Calculations on MnP-type chromium(III) phosphide (space group Pnma) with LDA yield a volume per atom of 11.5 Å^3/atom. Experiment gives CrP (Pnma) a volume of 12.47 Å³/atom (diffraction). With an optimally tuned hybrid (PBE-based), we obtain for Na2ScCO7P (space group P21/m) a min. direct gap minus E_g (optimally tuned hybrid DFT) of 0.07 eV, an optimally tuned short-range exact-exchange fraction of 40.0 % and a spread of the WF selected for tuning of 1.48 Å². Calculations on Sc2NiGe (space group P21/m) with r²SCAN yield a shear modulus of elasticity of 56 GPa and a Young's modulus (Y) of 142 GPa. With r²SCAN, we obtain for the (131) surface of Sc2Si3 (space group Fdd2) a surface energy γ of 1.22 J m⁻². Calculations on BiHgSb (space group R3m) with r2SCAN+rVV10 (remark: with spin-orbit coupling) yield an E_compound − E_competing phases of 95 meV per atom. With r²SCAN, we obtain for Ti3AlC (space group P4/mbm) a r2SCAN resistivity of a square wire of width 8 nm at 300 K of 56.6 micro-ohm cm. Calculations on Li6TlIn3 (space group P21/m) with r²SCAN yield an E_f of -0.32 eV/atom. Calculations on Ga3ZrY (space group Immm) with r²SCAN yield a B_0 of 91 GPa. Calculations on tetrasulphur dinitride (space group P42nm) with r²SCAN yield a volume per atom of 21.1 Å^3/atom. Calculations on BEL (space group C2/c) with HSEsol yield a computed bandgap energy of 5.66 eV. Calculations on HfAg3NaTe4 (space group P-43m) with HSE06 yield a computed bandgap energy of 2.45 eV. Calculations on pyrite-type palladium diantimonide with r²SCAN yield an electron–phonon coupling constant times mean square phonon energy in r2SCAN of 61 meV², an ω_log (r2SCAN) of 11.5 meV and a μ₀H_c(0 K) of 0 mT.